CdZn2Te3 (P3m1) by PBE -> lattice parameter along the a axis 4.469 angstrom, unit-cell edge length c 11.01 angstrom, theoretical density 5.457 g/cm³, average nearest-neighbour interatomic distance 2.705 angstrom
WCrO4 (Cmmm), uniaxially strained by +1% along [001] by PBE -> lattice parameter along the a axis 6.551 angstrom, length of lattice vector b 6.780 angstrom, unit-cell edge length c 2.909 angstrom, theoretical density 7.708 g/cm³, average nearest-neighbour interatomic distance 1.958 angstrom, minimum first-shell distance around O 1.929 angstrom
NaSnP (P63mc) by PBE -> lattice parameter along the a axis 3.931 angstrom, unit-cell edge length c 11.75 angstrom, theoretical density 3.647 g/cm³, average nearest-neighbour interatomic distance 2.742 angstrom, minimum first-shell distance around Na 2.967 angstrom, distance from sodium to the furthest atom in its first coordination sphere 2.967 angstrom [observed: a = 3.882, c = 11.68 Å (298 K, powder XRD)]
Hf2Ti3VN6 (Cm), uniaxially strained by +0.5% along [001] by PBEsol -> lattice parameter along the a axis 13.29 angstrom, length of lattice vector b 3.042 angstrom, unit-cell edge length c 6.107 angstrom, theoretical density 8.789 g/cm³, average nearest-neighbour interatomic distance 2.085 angstrom, minimum first-shell distance around Hf 2.095 angstrom
ordered GeS0.125Se0.5Te0.375 (Pm), uniaxially strained by +1.5% along [010] by rev-vdW-DF2 -> lattice parameter along the a axis 8.523 angstrom, length of lattice vector b 4.089 angstrom, unit-cell edge length c 11.53 angstrom, theoretical density 5.420 g/cm³, average nearest-neighbour interatomic distance 2.614 angstrom, minimum first-shell distance around Ge 2.417 angstrom
ordered GaP0.25As0.75 (Amm2) by PBE -> lattice parameter along the a axis 4.023 angstrom, length of lattice vector b 8.043 angstrom, unit-cell edge length c 11.36 angstrom, theoretical density 4.830 g/cm³, average nearest-neighbour interatomic distance 2.439 angstrom
CsH2PO4 (P2_1/m) by PBEsol -> lattice parameter along the a axis 4.874 angstrom, length of lattice vector b 6.259 angstrom, unit-cell edge length c 7.815 angstrom, theoretical density 3.317 g/cm³, average nearest-neighbour interatomic distance 1.470 angstrom, conventional unit cell angle β 105.1 deg [observed: a = 7.907, b = 6.388, c = 4.888 Å (monoclinic, paraelectric room-temperature phase, 300 K, powder X-ray diffraction, on the paper's own axes), density = 3.2 g/cm³ (monoclinic)]
ZrTiO4 (Cmmm), +2% biaxial strain in the (001) plane by PBE -> lattice parameter along the a axis 6.842 angstrom, length of lattice vector b 6.915 angstrom, unit-cell edge length c 3.095 angstrom, theoretical density 4.606 g/cm³, average nearest-neighbour interatomic distance 2.026 angstrom, minimum first-shell distance around Ti 2.008 angstrom [observed: unstrained ZrTiO4 (orthorhombic, Pbcn): density = 5.15 g/cm³ (theoretical density from unit cell)]
Tl4Ga4S3Se5 (P3m1), +2% biaxial strain in the (0001) plane by PBE+D3(BJ) -> lattice parameter along the a axis 3.955 angstrom, unit-cell edge length c 31.80 angstrom, theoretical density 6.119 g/cm³, average nearest-neighbour interatomic distance 2.575 angstrom, minimum first-shell distance around Se 2.535 angstrom, distance from selenium to the furthest atom in its first coordination sphere 2.693 angstrom
AuCrF4 (P2_1/m) by PBE+U -> lattice parameter along the a axis 6.837 angstrom, length of lattice vector b 2.920 angstrom, unit-cell edge length c 10.01 angstrom, conventional unit cell angle β 107.9 deg
MoSeS (P-3m1), +3.6% biaxial strain in the (0001) plane by PBE+D3(BJ) -> lattice parameter along the a axis 3.327 angstrom, unit-cell edge length c 12.25 angstrom, theoretical density 5.852 g/cm³, average nearest-neighbour interatomic distance 2.471 angstrom, minimum first-shell distance around Se 2.546 angstrom, distance from selenium to the furthest atom in its first coordination sphere 2.546 angstrom
GeO2 (C222_1), -2% isotropic strain within the (001) plane by PBEsol -> lattice parameter along the a axis 4.933 angstrom, length of lattice vector b 8.845 angstrom, unit-cell edge length c 8.697 angstrom, theoretical density 3.662 g/cm³, average nearest-neighbour interatomic distance 1.738 angstrom, minimum first-shell distance around O 1.725 angstrom [observed: unstrained GeO2 (phase not stated): density = 4.228 g/cm³ (298 K)]
CoAl3 (Pm-3m), +2.4% uniaxial strain along [111] by PBEsol -> lattice parameter along the a axis 3.777 angstrom, theoretical density 4.313 g/cm³, average nearest-neighbour interatomic distance 2.644 angstrom, minimum first-shell distance around Co 2.644 angstrom, distance from cobalt to the furthest atom in its first coordination sphere 2.698 angstrom, average lateral strain -0.647 %
ordered In0.4Ga0.6P0.4As0.6 (Imm2) by PBEsol -> lattice parameter along the a axis 4.043 angstrom, length of lattice vector b 4.064 angstrom, unit-cell edge length c 28.85 angstrom, theoretical density 5.084 g/cm³, average nearest-neighbour interatomic distance 2.449 angstrom, minimum first-shell distance around Ga 2.397 angstrom
Ti3VO8 (Cmmm), +1.2% isotropic strain within the (001) plane by PBEsol -> lattice parameter along the a axis 6.539 angstrom, length of lattice vector b 6.571 angstrom, unit-cell edge length c 5.784 angstrom, theoretical density 4.310 g/cm³, average nearest-neighbour interatomic distance 1.924 angstrom, minimum first-shell distance around V 1.902 angstrom
BaYMn2O5 (P4/mmm), +2.4% uniaxial strain along [001] by PBEsol (remark: not the ground state) -> lattice parameter along the a axis 3.865 angstrom, unit-cell edge length c 7.561 angstrom, theoretical density 6.119 g/cm³, average nearest-neighbour interatomic distance 2.102 angstrom, minimum first-shell distance around Mn 1.954 angstrom, distance from manganese to the furthest atom in its first coordination sphere 2.058 angstrom
W4SeTe7 (Pm), +3% biaxial strain in the (001) plane by PBE+D3(BJ) -> lattice parameter along the a axis 6.384 angstrom, length of lattice vector b 3.565 angstrom, unit-cell edge length c 13.10 angstrom, theoretical density 9.515 g/cm³, average nearest-neighbour interatomic distance 2.733 angstrom, minimum first-shell distance around Se 2.660 angstrom
KLaHfTiO6 (F-43m), P = 12 GPa by r²SCAN -> lattice parameter along the a axis 7.850 angstrom, theoretical density 6.871 g/cm³, average nearest-neighbour interatomic distance 2.096 angstrom, minimum first-shell distance around Ti 1.914 angstrom, distance from titanium to the furthest atom in its first coordination sphere 1.914 angstrom, volumetric strain -5.427 %
Mg14SnSb (Amm2), -0.8% isotropic strain within the (001) plane by PBEsol -> lattice parameter along the a axis 10.00 angstrom, length of lattice vector b 6.743 angstrom, unit-cell edge length c 10.68 angstrom, theoretical density 2.678 g/cm³, average nearest-neighbour interatomic distance 3.100 angstrom, minimum first-shell distance around Sn 3.107 angstrom
GeBiSbTe4, 2D sheet by PBEsol -> lattice parameter along the a axis 4.230 angstrom, average nearest-neighbour interatomic distance 2.971 angstrom, height difference Δz between the highest and lowest atoms 11.04 angstrom
Cu3Al2 (C2/m), +1.5% isotropic strain within the (001) plane by PBEsol -> lattice parameter along the a axis 8.757 angstrom, length of lattice vector b 2.950 angstrom, unit-cell edge length c 6.364 angstrom, theoretical density 6.345 g/cm³, average nearest-neighbour interatomic distance 2.527 angstrom, minimum first-shell distance around Cu 2.526 angstrom [observed: unstrained Cu3Al2 (δ): density = 6.25 g/cm³]
ordered Ga0.25Al0.75N (Pm) by PBEsol -> lattice parameter along the a axis 5.418 angstrom, length of lattice vector b 3.130 angstrom, unit-cell edge length c 10.08 angstrom, theoretical density 4.014 g/cm³, average nearest-neighbour interatomic distance 1.897 angstrom, conventional unit cell angle β 90.00 deg
ordered Ga0.5Al0.5N (P3m1), +1% isotropic strain within the (0001) plane by PBE -> lattice parameter along the a axis 3.205 angstrom, unit-cell edge length c 10.23 angstrom, theoretical density 4.554 g/cm³, average nearest-neighbour interatomic distance 1.932 angstrom, minimum first-shell distance around Al 1.911 angstrom, distance from aluminum to the furthest atom in its first coordination sphere 1.937 angstrom
HfPtS4 (P2/m) by PBE+D3(BJ) -> lattice parameter along the a axis 5.633 angstrom, length of lattice vector b 3.589 angstrom, unit-cell edge length c 5.862 angstrom, theoretical density 7.035 g/cm³, average nearest-neighbour interatomic distance 2.441 angstrom, conventional unit cell angle β 92.29 deg